Computed values

Within DFT-r2SCAN, InAlSb2 (P3m1) is found to have an atomic volume of 32.3 Å³/atom.
Ba3Pb5 (Cmcm) was studied in DFT-PBEsol, where its atomic volume equals 35.4 Å³/atom. In the lab, it shows a volume of 35.91 Å³/atom (diffraction).
In4AlGaP3Sb3 (Pmm2) was studied in PET-MAD-S 1.6 (machine-learned potential), where its atomic volume equals 28.0 Å³/atom.
Within optPBE-vdW, Cu4In4Se5S3 (Imm2) is found to have an atomic volume of 24.4 Å³/atom.
Within SevenNet-l3i5 (machine-learned potential), SnSrS2 (P21/m) is found to have an atomic volume of 27.2 Å³/atom.
CoNbSi (R-3m) was studied in MACE-MPA-0 (machine-learned potential), where its atomic volume equals 15.1 Å³/atom.
InAsS3Se (P1) was studied in DFT-HSE06, where its atomic volume equals 27.9 Å³/atom.
Within PET-MAD-S 1.6 (machine-learned potential), In2PtSc (Cmcm) is found to have an atomic volume of 20.7 Å³/atom.
Pd6TiSc (P4/mmm) was studied in DFT-r2SCAN, where its atomic volume equals 15.3 Å³/atom.
Within PET-OMat-S (machine-learned potential), Ir2V (I41/amd) is found to have an atomic volume of 14.1 Å³/atom.
Pd2CuPt3Rh3Ti3 (P-1) was studied in r²SCAN+SOC, where its atomic volume equals 14.3 Å³/atom.
Ga3Pd2 (C2/m) was studied in SevenNet-l3i5 (machine-learned potential), where its atomic volume equals 16.9 Å³/atom.
Within HISS, BiCu4Ag2AsSe8 (Amm2) is found to have an atomic volume of 23.9 Å³/atom.
Within DFT-HSE06, La4Pd4Zn3Sn (Pm) is found to have an atomic volume of 22.4 Å³/atom.
Within DFT-PBEsol, Zr2HfN3 (P21/m) is found to have an atomic volume of 11.7 Å³/atom.
Within DFT-PBEsol, NbTa3N5 (Cm) is found to have an atomic volume of 11.0 Å³/atom.
Within DFT-HSE06, Al2MoO6 (P42/mnm) is found to have an atomic volume of 9.5 Å³/atom.
Cd4Mg2S4TeSe (Cm) was studied in DFT-HSE06, where its atomic volume equals 26.7 Å³/atom.
ordered GaSe0.5S0.5 (Pm) was studied in MACE-MPA-0+D3(BJ) (machine-learned potential), where its atomic volume equals 23.3 Å³/atom.
Within DFT-r2SCAN, Hf2S (dihafnium sulfide) (P-3m1) is found to have an atomic volume of 19.3 Å³/atom.
Within DFT-PBEsol, Zr3NbTi2Ge4 (Amm2) is found to have an atomic volume of 17.4 Å³/atom.
Within DFT-PBEsol, Cu6Pt2Mn (C2/m) (remark: not the ground state) is found to have an atomic volume of 12.4 Å³/atom.
SnCa2Te3 (P-3m1) was studied in DFT-PBEsol, where its atomic volume equals 31.5 Å³/atom.
Ag3AuLa3 (Imm2) was studied in MACE-MPA-0 (machine-learned potential), where its atomic volume equals 27.2 Å³/atom.